[HSEsol] Pb3AsO4F3 (space group P1): calculated smallest direct gap = 4.911 eV
[r2SCANh] tetragonal Sr2CuGaO3S (space group P4/nmm, no. 129): calculated smallest direct gap = 1.903 eV [measured: band gap 2.43 eV (powder, diffuse reflectance)]
[r2SCAN] ZnSe (space group P63mc), on the lattice of ZnS: calculated smallest direct gap = 2.557 eV [measured: unstrained ZnSe (F-43m): band gap 2.82 eV]
[evGW0@r2SCAN] monoclinic gold tribromide (space group P21/c, no. 14), using the AuCl3 cell parameters: calculated smallest direct gap = 1.653 eV
[HISS] orthorhombic Ag3NbSe2Te2 (space group Fmm2, no. 42): calculated smallest direct gap = 1.673 eV
[GW (G₀W₀@r2SCAN)] trigonal MgCdZn4O6 (space group P3, no. 143), (0001)-plane biaxial strain: +1.5%: calculated smallest direct gap = 2.515 eV
[evGW@r2SCAN] orthorhombic SbN2F5 (space group Immm, no. 71): calculated smallest direct gap = 10.85 eV
[LDA] tetragonal NaCuBi2O2S2 (space group P-4m2, no. 115): calculated smallest direct gap = 0.930 eV
[HSE06] monoclinic Ca2NiN2 (space group C2/m, no. 12), +1% strain applied along the [010] axis (remark: doubtful): calculated smallest direct gap = 0.675 eV
[HSE06+D3] monoclinic C6H10O6 (space group C2, no. 5): calculated smallest direct gap = 6.171 eV
[r2SCAN-L] hexagonal Al4SiC4 (space group P63mc, no. 186): calculated smallest direct gap = 1.992 eV [measured: smallest direct gap 3.2 eV (hexagonal wurtzite-type Al4SiC4, phase modulated spectroscopic ellipsometry)]
[HSE06] orthorhombic Mg3TeSe2 (space group Immm, no. 71): calculated smallest direct gap = 1.541 eV